First-principles data

According to HISS, AuRb5O2Te (P4/mmm) (remark: without LO-TO splitting) has a highest zone-center phonon of 610 cm⁻¹. According to r²SCAN, Cs3FrBr4 (Cmmm) (remark: without LO-TO splitting) has a highest zone-center phonon of 84 cm⁻¹. According to HSE06, CaRbSbCl6 (P312) (remark: without LO-TO splitting) has a highest zone-center phonon of 251 cm⁻¹. At the r²SCAN level, Ag3SO4F (P-43m) (under uniaxial strain of -2% in the [110] direction) (remark: without LO-TO splitting) shows a highest zone-center phonon of 1062 cm⁻¹. According to GGA-PBEsol, AuLaOSe (P4/nmm) (remark: without LO-TO splitting) has a highest zone-center phonon of 414 cm⁻¹. At the PET-OMAD-S+D3(BJ) (machine-learned potential) level, Cl3F (Cmc21) (at 8 GPa) (remark: without LO-TO splitting) shows a highest zone-center phonon of 456 cm⁻¹. According to PET-OMAD-S (machine-learned potential), Rh2Ru4MoW (Amm2) (remark: without LO-TO splitting) has a highest zone-center phonon of 259 cm⁻¹. At the LDA level, In3GaSb3As (Pmm2) (remark: without LO-TO splitting) shows a highest zone-center phonon of 220 cm⁻¹. At the GGA-PBEsol level, In3Co2Mn (Cmmm) (remark: without LO-TO splitting) shows a highest zone-center phonon of 262 cm⁻¹. At the MACE-MPA-0+D3(BJ) (machine-learned potential) level, NiBa3O4 (R-3c) (under uniaxial strain of +2.4% in the [11-20] direction) (remark: without LO-TO splitting) shows a highest zone-center phonon of 465 cm⁻¹. At the GGA-PBEsol level, Ni3Pt (R-3m) (under +3% shear between [1-100] and [0001]) (remark: without LO-TO splitting) shows a highest zone-center phonon of 295 cm⁻¹. At the r²SCAN level, RbCrS2 (R3m) (-1% biaxial strain in the (10-10) plane) (remark: without LO-TO splitting) shows a highest zone-center phonon of 335 cm⁻¹. At the GGA-PBEsol level, MgTe (R3m) (remark: doubtful: two programs disagree under PBEsol; without LO-TO splitting) shows a highest zone-center phonon of 270 cm⁻¹. According to GGA-PBEsol, NiPtCo2 (I4/mmm) (remark: without LO-TO splitting) has a highest zone-center phonon of 257 cm⁻¹. According to r2SCAN+D3(BJ), MoTiSSe3 (P3m1) (remark: without LO-TO splitting) has a highest zone-center phonon of 391 cm⁻¹. At the r²SCAN level, AuCaSrSb (F-43m) (remark: without LO-TO splitting) shows a highest zone-center phonon of 149 cm⁻¹. According to GGA-PBEsol, Fe4LaSr3C4 (I4mm) (remark: without LO-TO splitting) has a highest zone-center phonon of 629 cm⁻¹. At the LDA level, AlGa2NAs2 (Imm2) (+2.25% uniaxial strain along [100]) (remark: without LO-TO splitting) shows a highest zone-center phonon of 449 cm⁻¹. According to SevenNet-0 (machine-learned potential), Ta2O5 (Cmmm) (at 3 GPa) (remark: without LO-TO splitting) has a highest zone-center phonon of 837 cm⁻¹. According to r²SCAN, TlNbO4 (Pnc2) (on the lattice of InNbO4) (remark: without LO-TO splitting) has a highest zone-center phonon of 851 cm⁻¹. According to GGA-PBEsol, In4S4TeSe (Imm2) (under +4.5% shear between [010] and [001]) (remark: without LO-TO splitting) has a highest zone-center phonon of 337 cm⁻¹. According to GGA-PBEsol, Mg2GeO4 (Imma) (lattice fixed to that of Mg2SiO4) (remark: without LO-TO splitting) has a highest zone-center phonon of 828 cm⁻¹. Measurements on unstrained Mg2GeO4 (Fd-3m) find a highest zone-centre phonon of 777 cm⁻¹ (powder, Raman). At the GGA-PBEsol level, GaSb2BAs4 (P3m1) (lattice fixed to that of GaAl2BAs4) (remark: without LO-TO splitting) shows a highest zone-center phonon of 587 cm⁻¹. According to GGA-PBEsol, Al5Pd (I4/mcm) (remark: without LO-TO splitting) has a highest zone-center phonon of 423 cm⁻¹. According to r²SCAN, InRb2CsBr3Cl (Pm) ((001)-plane biaxial strain: +0.8%) (remark: without LO-TO splitting) has a highest zone-center phonon of 135 cm⁻¹. According to HSE06, Pt4VMnTi2 (Cmmm) (remark: without LO-TO splitting) has a highest zone-center phonon of 297 cm⁻¹. At the SevenNet-l3i5 (machine-learned potential) level, IrNbTaHf (F-43m) (remark: without LO-TO splitting) shows a highest zone-center phonon of 168 cm⁻¹. According to PET-MAD-S 1.6 (machine-learned potential), CuLi4NCl2 (Immm) (remark: without LO-TO splitting) has a highest zone-center phonon of 781 cm⁻¹. According to r²SCAN, arsenopyrite-type IrN2 (under uniaxial strain of -0.75% in the [100] direction) (remark: without LO-TO splitting) has a highest zone-center phonon of 892 cm⁻¹. At the r²SCAN level, Zn2Ag2TeO6 (C2/m) (P = 4 GPa) (remark: without LO-TO splitting) shows a highest zone-center phonon of 658 cm⁻¹. According to r2SCAN+D3(BJ)-ATM, CuAl3As2Te2 (P-4m2) (remark: without LO-TO splitting) has a highest zone-center phonon of 382 cm⁻¹. At the MACE-MPA-0 (machine-learned potential) level, Al4Cu2Ni (I4/mmm) (remark: without LO-TO splitting) shows a highest zone-center phonon of 365 cm⁻¹.